DFT results

Compound & Space group & Method & V/N [Å3/atom] & observed \\
\hline
HfZr$_3$Au$_2$ & P4mm & r2SCAN & 20.9 & - \\
Sr2Pd3ZnSb4 & P-4m2 & r2SCAN & 23.7 & - \\
LaSnS & P4/nmm & r2SCAN+rVV10 & 26.5 & - \\
Rh5Zn3 & Cmmm & r2SCAN & 13.6 & - \\
MnCoNiGe & F-43m & r2SCAN & 12.1 & - \\
Pb2(CN2)Br2 & C2/m & r2SCAN+rVV10 & 22.8 & - \\
aluminium phosphate tridymite & P6$_3$mc & r2SCAN & 17.5 & AlPO4 (P3221): volume 12.88 Å³/atom (298 K, diffraction) \\
Cu$_5$MnBr$_{12}$ & C2/m & r2SCAN+U+rVV10 & 25.2 & - \\
NiPd$_3$ & P6$_3$/mmc & r2SCAN & 14.2 & - \\
Y$_2$Au$_2$Ga$_3$ & C2/m & r2SCAN & 19.9 & - \\
Ca$_8$RhAu$_2$ & C2/m & r2SCAN & 29.4 & - \\
Ti$_4$SnGeN$_2$ & P$\bar{6}$m2 & r2SCAN & 13.5 & - \\
LiCa$_2$SiN$_3$ & P2$_1$/c & r2SCAN & 12.6 & - \\
KCdNpCl6 & P-31c & r2SCAN+U & 31.9 & - \\
CuInTiTe$_3$ & Cmcm & r2SCAN+rVV10 & 25.3 & - \\
MgMnF5 & P21/c & r2SCAN+U & 12.2 & - \\
Nb$_5$GaB$_2$ & I4/mcm & r2SCAN & 14.5 & - \\
YRhZnSi$_2$ & I$\bar{4}$m2 & r2SCAN & 16.4 & - \\
NaMg$_2$RhH$_8$ & P$\bar{3}$m1 & r2SCAN & 10.3 & - \\
Y$_4$MgIr & F$\bar{4}$3m & r2SCAN & 27.3 & - \\
RbNa$_2$BiCl$_6$ & R3 & r2SCAN+rVV10 & 28.6 & - \\
SrCuAuSi2 & I-4m2 & r2SCAN & 18.6 & - \\
V$_5$Mo$_5$Cr$_2$ & C2/m & r2SCAN & 13.9 & - \\
Pd$_6$BiSe & R$\bar{3}$m & r2SCAN & 16.6 & - \\
Fe$_2$AlSi & P4/mmm & r2SCAN & 10.8 & - \\
HfRhPdCu & F-43m & r2SCAN & 15.1 & - \\
Ca$_5$Ge$_2$Te$_2$ & Cmce & r2SCAN+rVV10 & 27.8 & - \\
Sr$_3$Y$_3$MgS$_8$ & R$\bar{3}$m & r2SCAN+rVV10 & 24.6 & - \\
Au$_4$Ga$_3$Sb$_3$ & P3m1 & r2SCAN & 22.1 & - \\
Hf$_3$Pd$_4$Sb$_4$ & Pm & r2SCAN & 20.7 & - \\
YRhBi & F-43m & r2SCAN & 24.3 & - \\
Y6AuIn5 & Cmmm & r2SCAN & 26.0 & - \\